## ordered W0.5Mo0.5Se2 (P-6m2), -1% biaxial strain in the (0001) plane
GFN1-xTB (tight binding) results
calculated smallest direct gap: 1.387 eV
expt.: unstrained W0.5Mo0.5Se2 (alloy, P63/mmc): smallest direct gap = 1.6 eV (80 K, reflectance)

## Ag5PS4Cl2 (Amm2), +0.8% biaxial strain in the (010) plane
DFT-PBE results
conduction-band effective mass: 0.24 mₑ